{"compound": "orthorhombic chromium trioxide", "space_group": "Ama2", "method": "CHGNet 0.3.0+D3(BJ) (machine-learned potential)", "average volume per atom [Å³/atom]": 13.6, "expt.": "volume 14.71 Å³/atom (diffraction)"}
{"compound": "Ca2BiTaO6", "space_group": "P4/mmm", "method": "PBE", "average volume per atom [Å³/atom]": 15.2}
{"compound": "tetragonal BaSc2SnO6", "space_group": "P4/mmm", "method": "PET-OMat-S (machine-learned potential)", "average volume per atom [Å³/atom]": 14.2}
{"compound": "hcp gold", "space_group": "P6_3/mmc", "method": "LDA", "average volume per atom [Å³/atom]": 16.6, "expt.": "volume 17.77 Å³/atom (diffraction)"}